First-principles data

crystal & symmetry & system & method & remark & result & expt. \\
\hline
CaS₅Sn₂ & Pmmn, No. 59 & neutral missing S atom (4-fold site), 32-atom cell & GW (G₀W₀@r2SCAN) & - & calculated width of the largest electronic gap close to EF 2.348 eV; calculated E_gap (HOMO-LUMO) 2.348 eV & - \\
BiSb3S3Te3 & - & sheet & HSE06 & - & calculated width of the largest electronic gap close to EF 1.000 eV; calculated E_gap (HOMO-LUMO) 1.000 eV & - \\
Ge₂SiSn & P1, No. 1 & neutral Si on the Ge site (site 6 of 8), 32-atom cell & mBEEF & - & calculated width of the largest electronic gap close to EF 0.485 eV; calculated E_gap (HOMO-LUMO) 0.485 eV & - \\
Al₃As₂In₂Sb₃ & Cm, No. 8 & - & HSE06 & - & calculated width of the largest electronic gap close to EF 0.928 eV; calculated E_gap (HOMO-LUMO) 0.928 eV & - \\
trigonal LiNbO₃ & - & - & HSE06 & - & calculated width of the largest electronic gap close to EF 5.036 eV; calculated E_gap (HOMO-LUMO) 5.036 eV & band gap = 4.2 eV (trigonal, single crystal) \\
ClH₃K₄ & Cmmm, No. 65 & Br incorporated on the Cl sublattice, 1 in 8 & LDA & - & calculated width of the largest electronic gap close to EF 3.247 eV; calculated E_gap (HOMO-LUMO) 3.247 eV & - \\
h-GaTe & - & Sc incorporated on the Ga sublattice, 1 in 16 & HSE06 & - & calculated width of the largest electronic gap close to EF 0.905 eV; calculated E_gap (HOMO-LUMO) 0.905 eV & GaTe (P63/mmc): smallest direct gap = 1.45 eV (film, optical transmission) \\
Ga₂In₂P₃Sb & P1, No. 1 & neutral In on the P site (next to 1 Ga and 3 In), 32-atom cell & HSE06 & doubtful & calculated width of the largest electronic gap close to EF 0.233 eV & - \\
AsGa₅In₃P₇ & Cm, No. 8 & neutral missing In atom (site 2 of 3), 32-atom cell & HSE06 & - & calculated width of the largest electronic gap close to EF 1.390 eV; calculated E_gap (HOMO-LUMO) 0.000 eV & - \\
AlN₃SiZn & P1, No. 1 & B incorporated on the Al sublattice, 1 in 6 & DD-r2SCANH & - & calculated width of the largest electronic gap close to EF 5.614 eV; calculated E_gap (HOMO-LUMO) 5.614 eV & - \\
monoclinic CaGe₂O₅ & - & Ga incorporated on the Ge sublattice (6-fold site), 1 in 8 & r2SCAN & doubtful: the cells may differ in a second way, such as a distortion that only some of them made, so their differences needn't come from the stated change & calculated width of the largest electronic gap close to EF 3.373 eV & - \\
Cd₅HgTe₆ & R3, No. 146 & - & r2SCAN & - & calculated width of the largest electronic gap close to EF 0.869 eV; calculated E_gap (HOMO-LUMO) 0.869 eV & - \\
AcBiCd₂O₆ & R3, No. 146 & Cl incorporated on the O sublattice (site 1 of 2), 1 in 18 & PBEsol & doubtful: the moment doesn't fit the electron count, so bands are partly filled on this k-mesh & calculated width of the largest electronic gap close to EF 1.525 eV; calculated E_gap (HOMO-LUMO) 0.000 eV & - \\
Se₃Zr & P2₁/m, No. 11 & - & r2SCAN+D3(BJ) & - & calculated width of the largest electronic gap close to EF 0.626 eV; calculated E_gap (HOMO-LUMO) 0.626 eV & optical gap = 1.25 eV (Se3Zr type) \\
Ge₅SnTe₆ & Cm, No. 8 & - & HSE06 & - & calculated width of the largest electronic gap close to EF 0.762 eV; calculated E_gap (HOMO-LUMO) 0.762 eV & - \\
Bi₂KMg₂Rb & P4mm, No. 99 & neutral K on the Rb site, 24-atom cell & HSE06 & - & calculated width of the largest electronic gap close to EF 0.905 eV; calculated E_gap (HOMO-LUMO) 0.905 eV & - \\